Br4 Cl2 In2 Pd1 (#139), -1.5% uniaxial strain along [001], other dimensions held by DFT-PBEsol => energy relative to the unstrained cell 0.858 meV/atom, uniaxial stress, positive in tension -0.451 GPa
At1 N1 Zr1 (#59) by vdW-DF2 => bulk modulus 33 GPa
Co4 Ge6 Nb1 (#121) by DFT-PBEsol (remark: doubtful: the average over energy may be far from the value at the Fermi level itself, and can even change the other way) => density of states within about 0.4 eV of the Fermi level 0.635 states/eV per atom
zavaritskite (BiOF) by DFT-PBEsol => volume 15.1 Å³ per atom [observed: volume = 14.66 Å³/atom (diffraction)]
SnPd4In (Cmmm) by HSEsol => density of states within about 0.2 eV of the Fermi level 0.300 states/eV per atom
Hf2 Mo1 O8 Zr1 (#111) by MACE-MPA-0 (machine-learned potential) => volume 11.3 Å³ per atom
Al7 As6 Ga1 P2 (#6), +2% biaxial strain in the (100) plane by DFT-r2SCAN => hole mass (harmonic mean over directions) 0.279 m_e, energy relative to the unstrained cell 7.871 meV/atom, mean in-plane stress, positive in tension 2.798 GPa
Mn5Co2Ni5 (C2/m) by DFT-PBEsol (remark: doubtful) => volume 10.9 Å³ per atom
α-B, +1.6% uniaxial strain along [11-20] by TASK => mean electron effective mass 0.53 electron masses [observed: unstrained B (β-rhombohedral, R-3m): electron mass = 4.5 m_e]
Co3 Ir1 Ni2 (#38) by HSE12s (remark: doubtful: the cell isn't fully relaxed) => net magnetic moment 1.56 μB per atom
MgCu2SnTe4 (Amm2) by DFT-HSE06 (remark: doubtful: it includes the strain energy of another functional's geometry) => formation energy -0.40 eV per atom
ordered Sn0.25Si0.75 (#156) by DFT-PBEsol => volume 23.2 Å³ per atom